Calculations on the (110) surface of LuPb3 (space group Pm-3m) with DFT (r2SCAN) yield a specific surface energy of 0.4 J/m2.
With hybrid DFT (HSE06), we obtain for RaHfO3 (radium hafnium oxide) (space group Pm-3m, No. 221) a magnetic moment per atom of 0.0 μ_B/atom.
Calculations on the (01-18) surface plane of YB (yttrium boride) (space group R-3m, No. 166) with r2SCAN+D4 yield a work function of 2.8 eV.
Calculations on BaCa2SbN (space group P6_3/mmc, No. 194) with DFT (r2SCAN) yield a bulk modulus B_0 of 50 GPa.
Calculations on intermetallic OsGaAl (space group Fdd2, No. 43) with HSEsol yield a volume of 14 Å^3/atom.
Calculations on Ba4O3 (barium oxide) (space group R-3m, No. 166) with optB86b-vdW yield a volume of 26 Å^3/atom.
With hybrid DFT (HSE06), we obtain for Mn2GeTe4 (space group Pnma) a theoretical E_g of 0.1 eV.
With DFT (r2SCAN), we obtain for C14 Laves phase MgZn2 an enthalpy of formation of -0.2 eV per atom. In the lab, it shows a formation enthalpy of -32.7 kJ/mol (MgZn2 type (C14), 298 K).
Calculations on BiZn4Sb7O16 (space group P1) with r2SCAN+rVV10 yield a shear modulus μ of 15 GPa and a Young's modulus of elasticity of 40 GPa.
Calculations on RhWO4 (rhodium tungsten oxide) (space group Cmmm, No. 65) (temperature: 300) with r2SCAN+U (remark: without scattering by spins) yield a lattice thermal conductivity along the most conductive direction at 300 K (BTE, r2SCAN+U) of 74.63 W m-1 K-1, an average lattice thermal conductivity of the isotopically pure crystal at 300 K (BTE, r2SCAN+U) of 43.23 W m-1 K-1, a BTE-calculated LTC along the a axis at 300 K using r2SCAN+U of 23.79 W m-1 K-1, a r2SCAN+U phonon thermal conductivity in the b direction at 300 K from the Boltzmann transport equation of 30.04 W m-1 K-1 and a r²SCAN+U Boltzmann transport lattice thermal conductivity κ_lat along [001] at 300 K of 74.63 W m-1 K-1.
Calculations on LiZr4C4O (space group I4/mmm, No. 139) with DFT (r2SCAN) yield an enthalpy of formation of -1.1 eV per atom.
Calculations on M'-type YTaO4 with r2SCANh yield a theoretical E_g of 5.5 eV. Experiment gives YTaO4 (P2/c) an optical gap of 5.1 eV (at an unstated temperature, from absorption and luminescence, on a powder).